formula  space group  case  method  remark  result  expt.
Cu₃Al  P4/mmm  -  GGA-PBEsol  -  volume 12 Å³ per atom  -
rhombohedral perovskite lanthanum aluminate  -  uniaxial strain ε = +1.5% along [112̄0]  MACE-MPA-0 (machine-learned potential)  -  volume 11 Å³ per atom  unstrained LaAlO3 (R-3c): volume = 11.05 Å³/atom (diffraction)
RuNiSi₂  Pmn2₁  cell parameters taken from RuNiGe₂  GGA-PBE  -  computed band gap 0.0 eV  -
YPtZn  I4mm  +0.75% shear strain between [001] and [100]  LDA  -  computed band gap 0.0 eV  -
Zn2SnSiO6  R3  +3% biaxial strain in the (0001) plane  GGA-PBE  -  lattice constant a 5.288 Å; lattice constant c 13.81 Å; density 5.561 g/cm³; mean distance to the nearest neighbour 1.915 Å; shortest distance from Si to its first shell of neighbours 1.806 Å; longest distance from Si to its first shell of neighbours 1.906 Å  -
AlNbO₄ (aluminum niobate)  P4̄m2  -  r²SCAN  doubtful: it includes the strain energy of another functional's geometry  formation energy -2.8 eV per atom  -
WMoS₂Te₂  P6̄m2  (0001) in-plane biaxial strain of +1.6%  r2SCAN+rVV10  -  energy relative to the unstrained cell 6.633 meV/atom; mean in-plane stress, positive in tension 3.106 GPa  -
CdZnGeO₄  Imma  cell parameters taken from CdZnSiO₄  WC  -  computed smallest direct gap 0.619 eV  -
NbMo₃N₄  C2/m  -  r²SCAN  doubtful: it includes the strain energy of another functional's geometry  formation energy -0.7 eV per atom  -
Sr₂FeCuO₆  Fm3̄m  uniaxial strain ε = +2.4% along [111]  r²SCAN  -  net magnetic moment 0.4 μB per atom  -
orthorhombic PtSi  Pnma  -3% biaxial strain in the (001) plane  PET-OMat-S (machine-learned potential)  -  energy relative to the unstrained cell 25.42 meV/atom; mean in-plane stress, positive in tension -8.673 GPa  -
cubic zirconia  Fm3̄m  at p = 2.5 GPa  GGA-PBE  -  volume 11 Å³ per atom  ZrO2 (Fm-3m) at ambient pressure: volume = 10.99 Å³/atom (diffraction)
Ag4Cu5Sn2Sb  Cm  -1.5% biaxial strain in the (001) plane  GGA-PBEsol  -  volume 16 Å³ per atom  -
Sr₂CaO₃  P3̄m1  (0001) in-plane biaxial strain of -1.2%  HSEsol  -  computed band gap 4.8 eV  -
layered lithium niobite  -  (112̄0) in-plane biaxial strain of -1%  GGA-PBEsol  -  lowest optical phonon at the zone centre (negative if imaginary) 74.32 cm⁻¹; mean electronic relative permittivity 8.577; long-wavelength refractive index (mean over directions) 2.929  -
BaSrTi₂O₆ (BST50)  P4/mmm  P4/mmm atomic arrangement with 67% mixed pairs  GGA-PBEsol  doubtful: the cells may differ in a second way, such as a distortion that only some of them made, so their differences needn't come from the stated change  energy relative to the I4mm order -1.961 meV/atom  -
AgLiS  Cmcm  (010) in-plane biaxial strain of +1%  LDA  -  computed smallest direct gap 1.941 eV  -
TaW2Mo  P2/m  -  GGA-PBE  -  volume 16 Å³ per atom  -
Ge4S3Se5  C2  +1% biaxial strain in the (001) plane  GGA-PBE  doubtful  mean electron effective mass 0.39 electron masses  -
Ge₅SSeTe₃  I4mm  -  PET-OMAD-S (machine-learned potential)  without LO-TO splitting  highest zone-center phonon frequency 242 cm⁻¹  -
Pb2SSe  -  sheet, +1% uniaxial strain along a shortest lattice vector  GGA-PBEsol  doubtful  electron affinity 3.2 eV  -
NaCl-type cadmium telluride  -  -  HSE03  -  computed band gap 0.0 eV  CdTe (phase not stated): band gap = 1.5 eV (bulk crystal)
InAgO  C2/m  -  SevenNet-0 (machine-learned potential)  -  formation energy -0.4 eV per atom  -
C  Fd-3m  -  GGA-PBE  without LO-TO splitting  highest zone-center phonon frequency 1294 cm⁻¹  highest zone-centre phonon = 1332.3 cm⁻¹ (diamond, triply degenerate, only first-order mode, Raman)